Simulation summary

[PBE+U] MgGdSn [Pnma]: volume = 26.1 Å³/atom
[GGA-PBEsol] orthorhombic Ti₂Zr₃HfN₆ [Amm2], (001) in-plane biaxial strain of +3%: volume = 11.6 Å³/atom
[PBE+D3(BJ)] cubic ZnInAs [F-43m]: volume = 23.5 Å³/atom
[PET-MAD-S 1.6 (machine-learned potential)] rhombohedral InP₃ [R-3m], external pressure of 2 GPa: volume = 19.7 Å³/atom; vs observed: InP3 (R-3m) at ambient pressure: volume = 19.79 Å³/atom (diffraction)
[GGA-PBEsol] trigonal Al₄In₂NSb₅ [P3m1]: volume = 27.6 Å³/atom
[GGA-PBE] tetragonal WS₃ [P4/nmm]: volume = 33.5 Å³/atom
[GGA-PBE] monoclinic SnZn₂GeN₄ [Pc]: volume = 12.8 Å³/atom
[PET-OMat-S (machine-learned potential)] tetragonal Ag₄SbAs [P4mm]: volume = 20.4 Å³/atom
[PBE+D3] tetragonal SnCdN₂ [P-4m2]: volume = 16.1 Å³/atom
[GGA-PBE] SmFe6Ga6 [Immm]: volume = 14.4 Å³/atom
[PET-MAD-S 1.6+D3(BJ) (machine-learned potential)] rhombohedral BiLi₃S₃ [R3c]: volume = 19.3 Å³/atom
[PET-OMat-S (machine-learned potential)] tetragonal Co₁₂WNb₃ [P4/mmm]: volume = 12.0 Å³/atom
[GGA-PBE] monoclinic LiNaB₂O₄ [C2]: volume = 8.1 Å³/atom
[r2SCAN+D3(BJ)] Al8Te3Se3S2 [Pm]: volume = 26.4 Å³/atom
[rev-vdW-DF2] monoclinic Pd₂Se₃S [Pc], external pressure of 1 GPa: volume = 20.0 Å³/atom
[SevenNet-l3i5 (machine-learned potential)] monoclinic AlGa₂In₃N₆ [Cm]: volume = 13.6 Å³/atom